Compound & Space group & Theory & Volume [Å³ per atom] & experiment \\
\hline
Ni2 Pd1 Pt8 & C2/m & DFT-r2SCAN & 14.6 & - \\
Cu3 Ni4 Sn1 & Pmma & DFT-r2SCAN & 11.9 & - \\
Br1 H1 I1 K1 & Pm & r2SCAN+rVV10 & 36.6 & - \\
Al1 Au1 Sr2 & P21/m & DFT-r2SCAN & 31.7 & - \\
Hf2TiCu & P4/mmm & DFT-r2SCAN & 18.2 & - \\
As1 Po3 Si1 & R-3 & r2SCAN+rVV10 & 31.7 & - \\
Mo3Fe8Ru & P3m1 & DFT-r2SCAN & 12.9 & - \\
Mo1 Pd1 Zr6 & I4/mmm & DFT-r2SCAN & 20.8 & - \\
Sr2Co(PO4)2 & P21/c & r2SCAN+U & 13.5 & volume = 13.48 Å³/atom (diffraction) \\
SrRhPuO6 & P-31c & DFT-r2SCAN & 14.6 & - \\
KTbSiS4 & P21 & r2SCAN+rVV10 & 24.2 & - \\
Li1 Rh1 S4 & P21/c & DFT-r2SCAN & 16.1 & - \\
Pt3 Sc2 Zr1 & Cmmm & DFT-r2SCAN & 18.1 & - \\
Ag2 Cr3 Nb1 S8 & C2 & DFT-r2SCAN & 19.3 & - \\
Gd1 K1 Mg1 S3 & P21/m & r2SCAN+rVV10 & 27.0 & - \\
Ag1 Sc1 Si1 & P21/m & DFT-r2SCAN & 17.7 & - \\